formula; symmetry; case; functional; remark; result; measured
Cd₂HgTe₃; Cc, monoclinic; lead on the mercury site (Pb_Hg), substituted fraction x = 1/6; TM; doubtful: it includes the strain energy of another functional's geometry; energy of substitution 0.23 eV; -
K₂Pb₂Ge₂O₇; P3̄, trigonal; neutral oxygen vacancy (V_O) (2-fold site), 26 atoms per supercell, pure elements as reference; SOGGA; -; formation energy 3.36 eV; -
Ti3Ta2NbRu6; P4mm; neutral Ru-on-Ti antisite (site 3 of 3), 24-atom cell; r2SCAN+rVV10; -; density of electronic states g(E) within roughly 0.4 eV on either side of the Fermi level 0.821 states/eV per atom; -
YInO3; P63cm; Pb substituting for In, 1 in 6; HSE12s; doubtful: the cell isn't fully relaxed; "calculated maximum gap around the Fermi energy 1.631 eV; calculated gap between the highest occupied and lowest unoccupied levels 0.743 eV; total magnetic moment per cell 1 μ_B; maximum local spin moment 0.226 μ_B"; undoped YInO3 (P63cm): band gap 3.8 eV (powder, diffuse reflectance edge)